Formula & Space group & System & Functional & Calculated E$_{gap}$ [eV] & observed \\
\hline
intermetallic MgIr$_{2}$Ga$_{2}$ & P4/mbm, tetragonal & - & HSE & 0.0 & - \\
CdNi2Br6 & P-31m & - & HSE & 3.5 & - \\
zinc lithium gallium selenide (Zn$_{2}$LiGaSe$_{4}$) & Amm2, orthorhombic & - & HSE & 1.2 & - \\
strontium cobalt niobium oxide (Sr$_{2}$CoNbO$_{6}$) & Fm-3m, cubic & - & HSE & 3.7 & - \\
Li2PbGeSe4 & I-42m & - & AM05 & 1.4 & - \\
MgV$_{2}$O$_{2}$F$_{8}$ & C2/m, monoclinic & +2% isotropic strain within the (001) plane & HSE06+D3 & 5.5 & - \\
Sc$_{2}$ZrNiCu$_{2}$Ga$_{3}$ & Amm2, orthorhombic & - & HSE & 0.0 & - \\
intermetallic WNi$_{7}$ & Fm-3m, cubic & - & OFR2 & 0.0 & - \\
C$_{3}$H$_{5}$AuClN & P2$_{1}$/m, monoclinic & external pressure of 1 GPa & evGW0@r2SCAN & 5.7 & - \\
AgTeO$_{3}$ & P2$_{1}$/m, monoclinic & - & GW (G0W0 from PBEsol) & 2.5 & - \\
CH$_{3}$N$_{3}$O$_{2}$Se & P-1, triclinic & external pressure of 8 GPa & HSE06+D3(BJ) & 4.8 & - \\
lanthanum platinum oxide (LaPtO$_{4}$) & P-1, triclinic & - & optB88-vdW & 0.0 & - \\
niobium molybdenum telluride (NbMo$_{2}$Te$_{6}$) & C2/m, monoclinic & - & HSE & 0.0 & - \\
InAl$_{5}$P$_{2}$As$_{4}$ & P3m1, trigonal & -0.5% isotropic strain within the (0001) plane & HSE & 1.3 & - \\
silver dimolybdate & P-1, triclinic & -1% isotropic strain within the (100) plane & HSE & 3.4 & unstrained Ag2Mo2O7 (P-1): band gap 2.63 eV (diffuse reflectance) \\
hafnium titanium nitride (HfTi$_{2}$N$_{3}$) & P2$_{1}$/m, monoclinic & - & DFT-LDA & 0.0 & - \\